Computed values

Q: What does PBE0@PBE give for antifluorite lithium telluride in Fm-3m, #225?
A: The calculated electronic band gap is 3.78 eV.

Q: What does WC give for TaMo in P4/nmm?
A: The calculated electronic band gap is 0.00 eV.

Q: What does HSE give for rock-salt sodium fluoride in Fm-3m, #225?
A: The calculated electronic band gap is 8.44 eV.
Experimentally, NaF (Fm-3m) has a band gap of 11.5 eV (approximate value).

Q: What does r2SCANh give for cubic rubidium telluride?
A: The calculated electronic band gap is 2.84 eV.
In the lab, Rb2Te (phase not stated) shows a band gap of 3.3 eV.

Task: estimate the PBE+SOC result for B1 strontium selenide.
Answer: calculated electronic band gap 2.03 eV
Experiment gives it an optical gap of 3.73 eV (NaCl type, 300 K, absorption edge).

Q: What does HSE give for ScGaN₂ in P3m1, #156 (+1.5% biaxial strain in the (0001) plane)?
A: The calculated electronic band gap is 3.14 eV.

Q: What does GW (G0W0@PBE) give for KTaO3 in Pm-3m (-1.2% biaxial strain in the (001) plane)?
A: The calculated electronic band gap is 3.44 eV.
Experiment gives unstrained KTaO3 (perovskite, Pm-3m) a band gap of 3.6 eV.

Q: What does PBE0 give for wurtzite GaN in P63mc?
A: The calculated electronic band gap is 3.95 eV.
In experiments on GaN (P63mc), the band gap is 3.44 eV (2H, direct).

Task: estimate the GGA-PBE result for Hf₃VN₄ in Pm-3m, #221 (remark: not the ground state).
Answer: calculated electronic band gap 0.00 eV

Task: estimate the GW (G0W0@PBE) result for rock-salt CsF in Fm-3m (at 3 GPa).
Answer: calculated electronic band gap 8.28 eV
In the lab, CsF (Fm-3m) at ambient pressure shows a band gap of 9.9 eV.

Q: What does GGA-PBE give for KNa3O2 in Pn-3m?
A: The calculated electronic band gap is 1.51 eV.

Q: What does HSE06@PBE give for AlBN₂ in R3m, #160 (-0.8% biaxial strain in the (0001) plane)?
A: The calculated electronic band gap is 4.40 eV.

Task: estimate the GGA-PBE result for Ca₃GeAs in Pm-3m, #221.
Answer: calculated electronic band gap 0.00 eV

Task: estimate the PBE+rVV10L result for AlB2-type NbB2 in P6/mmm.
Answer: calculated electronic band gap 0.00 eV
Experimentally, NbB2 (P6/mmm) has a band gap of 0 eV (a metal, no gap).

Task: estimate the r²SCAN result for KTcS₄ in I4₁/a, #88.
Answer: calculated electronic band gap 0.70 eV

Q: What does HSE06@PBE give for tetragonal SrC2 in I4/mmm?
A: The calculated electronic band gap is 2.91 eV.

Task: estimate the GGA-PBEsol result for ScCu in Pm-3m, #221 (on the lattice of ScAu).
Answer: calculated electronic band gap 0.00 eV
When unstrained ScCu (CsCl type, Pm-3m) is measured, the band gap is 0 eV (a metal, no gap).

Task: estimate the GGA-PBEsol result for cubic potassium antimonide.
Answer: calculated electronic band gap 0.86 eV
When K3Sb (Fm-3m) is measured, the band gap is 1.4 eV (cubic, p-type).

Task: estimate the GGA-PBE result for zinc-blende GaAs in F-43m (+2.4% biaxial strain in the (001) plane).
Answer: calculated electronic band gap 0.00 eV
In experiments on unstrained GaAs (zincblende, F-43m), the band gap is 1.42 eV (298 K).

Q: What does WC give for fluorite-type cobalt disilicide (+1.5% uniaxial strain along [001])?
A: The calculated electronic band gap is 0.00 eV.

Q: What does GGA-PBE give for PdAuSn in I4/mmm, #139?
A: The calculated electronic band gap is 0.00 eV.

Task: estimate the PW91 result for ScAlN₂ in P3m1, #156 (+1.6% biaxial strain in the (0001) plane).
Answer: calculated electronic band gap 3.11 eV

Q: What does r²SCAN give for Y2HfB6 in R-3m?
A: The calculated electronic band gap is 0.00 eV.

Q: What does r²SCAN give for Na₂Te (sodium telluride) in Fm-3m, #225?
A: The calculated electronic band gap is 2.66 eV.

Task: estimate the HSE06@PBE result for MgCdS2 in P3m1 (on the lattice of MgCdSe2).
Answer: calculated electronic band gap 2.41 eV

Task: estimate the mBJ result for zinc-blende ZnSe in F-43m.
Answer: calculated electronic band gap 2.87 eV
In experiments on it, the band gap is 2.67 eV (cubic, 300 K).

Task: estimate the PBE+U result for 3R-copper indium oxide.
Answer: calculated electronic band gap 0.25 eV

Task: estimate the PBE0 result for rutile tin dioxide in P4₂/mnm, #136.
Answer: calculated electronic band gap 3.38 eV
Experiment gives it a band gap of 3.54 eV (tetragonal, 300 K).

Q: What does B3LYP give for zinc-blende aluminum phosphide in F-43m, #216 (-1% biaxial strain in the (001) plane)?
A: The calculated electronic band gap is 3.00 eV.
Measurements on unstrained AlP (F-43m) find a band gap of 2.45 eV (300 K).

Task: estimate the TPSS result for CaCl2-type CaBr2 in Pnnm.
Answer: calculated electronic band gap 4.81 eV

Task: estimate the HSE06@PBE result for wurtzite CdSe in P63mc (-3% biaxial strain in the (0001) plane).
Answer: calculated electronic band gap 1.36 eV
In experiments on unstrained CdSe (P63mc), the band gap is 1.7 eV (300 K).

Task: estimate the LDA result for half-Heusler TaCoSn.
Answer: calculated electronic band gap 1.08 eV